{"formula": "tetragonal Ta2MnIn", "sg": "P4/mmm", "xc": "M06-SX", "N(E) within ~0.2 eV of EF [states/eV per atom]": 0.359}
{"formula": "tetragonal CuZrP2", "sg": "P4/nmm", "xc": "PBEsol", "N(E) within ~0.2 eV of EF [states/eV per atom]": 0.330, "shear modulus (VRH average) [GPa]": 71.72, "VRH-averaged elastic modulus E [GPa]": 185.7, "elastic stiffness c11 [GPa]": 250.6, "elastic stiffness c12 [GPa]": 103.7, "elastic stiffness c13 [GPa]": 104.1}
{"formula": "rhombohedral Ba3LaAg4", "sg": "R-3m", "xc": "PBEsol", "N(E) within ~0.2 eV of EF [states/eV per atom]": 0.938}
{"formula": "hexagonal MgZnSn", "sg": "P6_3/mmc", "case": "on the lattice of MgZnGe", "xc": "HSE06", "N(E) within ~0.2 eV of EF [states/eV per atom]": 0.144}
{"formula": "tetragonal TiPt8", "sg": "I4/mmm", "xc": "r²SCAN", "N(E) within ~0.2 eV of EF [states/eV per atom]": 0.892}
{"formula": "Ba3SrAu2O", "sg": "C2/m", "case": "-0.5% uniaxial strain along [010]", "xc": "PBEsol", "remark": "doubtful: it relaxed to a cell whose proportions differ from the given one's by over 8%", "N(E) within ~0.2 eV of EF [states/eV per atom]": 0.746, "strain energy [meV atom⁻¹]": 0.162, "uniaxial stress σ (positive in tension) [GPa]": -0.207}
{"formula": "tetragonal EuCuAs", "sg": "I4_1md", "xc": "TASK", "N(E) within ~0.2 eV of EF [states/eV per atom]": 1.426, "spin polarization near EF [%]": 99.91, "maximum site-projected spin moment [Bohr magnetons]": 6.493, "experiment": "EuCuAs (P63/mmc): ordered moment 6.95 μB (for Eu, at 1.5 K, by neutron diffraction, on a powder)"}
{"formula": "hexagonal U2NiZnSn2", "sg": "P-6m2", "xc": "HSE06", "N(E) within ~0.2 eV of EF [states/eV per atom]": 0.518, "spin polarization near EF [%]": 22.92, "maximum site-projected spin moment [Bohr magnetons]": 2.302}
{"formula": "trigonal K2MoF6", "sg": "P-3m1", "xc": "r²SCAN", "remark": "doubtful: the cells may be in different spin or electronic states, so their differences needn't come from the stated change", "N(E) within ~0.2 eV of EF [states/eV per atom]": 0.848, "spin polarization near EF [%]": 100, "maximum site-projected spin moment [Bohr magnetons]": 1.736}
{"formula": "monoclinic ordered Ta0.5Nb0.5W2", "sg": "C2/m", "xc": "r²SCAN", "N(E) within ~0.2 eV of EF [states/eV per atom]": 0.377}
{"formula": "tetragonal MgAu5Hg2", "sg": "I4/mmm", "xc": "WC", "N(E) within ~0.2 eV of EF [states/eV per atom]": 0.305}
{"formula": "monoclinic Pt2CuAl", "sg": "P2/m", "case": "+2% uniaxial strain along [001]", "xc": "AM05", "N(E) within ~0.2 eV of EF [states/eV per atom]": 0.480, "⟨vF⟩ [10⁵ m/s]": 5.168}
{"formula": "rhombohedral W2PtAl3", "sg": "R-3m", "case": "on the lattice of Ta2PtAl3", "xc": "LDA", "N(E) within ~0.2 eV of EF [states/eV per atom]": 0.472}
{"formula": "tetragonal Co5Ni4", "sg": "I4/mmm", "case": "+0.75% shear strain between [001] and [110]", "xc": "PBEsol", "N(E) within ~0.2 eV of EF [states/eV per atom]": 1.022, "spin polarization near EF [%]": -70.08, "maximum site-projected spin moment [Bohr magnetons]": 1.637, "strain energy [meV atom⁻¹]": 0.315, "τ [GPa]": 1.285}
{"formula": "tetragonal Mn2PtIn3", "sg": "P4/mmm", "case": "on the lattice of Mn2NiIn3", "xc": "PBEsol", "N(E) within ~0.2 eV of EF [states/eV per atom]": 0.594, "spin polarization near EF [%]": 6.07, "maximum site-projected spin moment [Bohr magnetons]": 2.789}
{"formula": "beta-NiMn", "case": "+1% biaxial strain in the (001) plane, other dimensions held", "xc": "LDA", "N(E) within ~0.2 eV of EF [states/eV per atom]": 0.912, "⟨vF⟩ [10⁵ m/s]": 3.067, "spin polarization near EF [%]": -47.77, "maximum site-projected spin moment [Bohr magnetons]": 3.312, "MAE per atom (> 0 for easy axis) [meV atom⁻¹]": 0.010, "MAE density (easy axis if positive) [MJ/m³]": 0.143}